{"compound": "Ba2GeN2", "space_group": "P42/mbc", "method": "DFT (r2SCAN)", "volume [Å³ per atom]": 22}
{"compound": "In2MoO6", "space_group": "P42/mnm", "method": "r2SCANh", "volume [Å³ per atom]": 12}
{"compound": "AgAlTe2", "space_group": "I-42d", "method": "r2SCAN+rVV10", "volume [Å³ per atom]": 30, "observed": "volume 29.31 Å³/atom (diffraction)"}
{"compound": "MgSb2Te2", "space_group": "P-3m1", "method": "r2SCAN+rVV10", "volume [Å³ per atom]": 30}
{"compound": "K10Cd5OTe9", "space_group": "C2/m", "method": "r2SCAN+rVV10", "volume [Å³ per atom]": 36}
{"compound": "Hg3Bi2Sb2", "space_group": "R-3m", "method": "r2SCAN+D4", "volume [Å³ per atom]": 30}
{"compound": "GaSiAsSe", "space_group": "R3m", "method": "DFT (r2SCAN)", "volume [Å³ per atom]": 25}
{"compound": "YSi4", "space_group": "P-3m1", "method": "DFT (r2SCAN)", "volume [Å³ per atom]": 21}
{"compound": "La3IrO6", "space_group": "P21/c", "method": "hybrid DFT (HSE06)", "volume [Å³ per atom]": 15}
{"compound": "chalcopyrite LiInTe2", "method": "r2SCAN+rVV10", "volume [Å³ per atom]": 33}
{"compound": "Rb(HNO3)2(NO3)", "space_group": "P1", "method": "r2SCAN+rVV10", "volume [Å³ per atom]": 13}
{"compound": "CaAlSiO4F", "space_group": "C2/c", "method": "DFT (r2SCAN)", "volume [Å³ per atom]": 11, "observed": "volume 10.75 Å³/atom (diffraction)"}
{"compound": "V6B12H", "space_group": "P-62m", "system": "no spin", "method": "DFT (r2SCAN)", "volume [Å³ per atom]": 7}
{"compound": "BaLa8", "space_group": "P-3", "method": "r2SCAN+rVV10", "volume [Å³ per atom]": 40}
{"compound": "CsSr2Au3", "space_group": "Cmcm", "method": "DFT (r2SCAN)", "volume [Å³ per atom]": 33}
{"compound": "CsRbWMo2Tc3Sb3Se3", "space_group": "P21/m", "method": "r2SCAN+rVV10", "volume [Å³ per atom]": 26}
{"compound": "Tl2Sr12Zn25O39", "space_group": "P1", "system": "no spin", "method": "hybrid DFT (HSE06)", "volume [Å³ per atom]": 13}
{"compound": "Ti2TlC MAX phase", "method": "DFT (r2SCAN)", "volume [Å³ per atom]": 15}
{"compound": "Rb3BO3", "space_group": "Cmcm", "method": "DFT (r2SCAN)", "volume [Å³ per atom]": 22}
{"compound": "Pt5Cd3", "space_group": "P4/mmm", "method": "DFT (r2SCAN)", "volume [Å³ per atom]": 17}
{"compound": "Ni5GaTe2", "space_group": "I4/mmm", "method": "DFT (r2SCAN)", "volume [Å³ per atom]": 17}
{"compound": "YbPtInGa", "space_group": "Pnma", "method": "DFT (r2SCAN)", "volume [Å³ per atom]": 20}
{"compound": "ThNF", "space_group": "R-3m", "method": "r2SCAN+rVV10", "volume [Å³ per atom]": 15}
{"compound": "Na14Li", "space_group": "P42/mnm", "method": "DFT (r2SCAN)", "volume [Å³ per atom]": 37}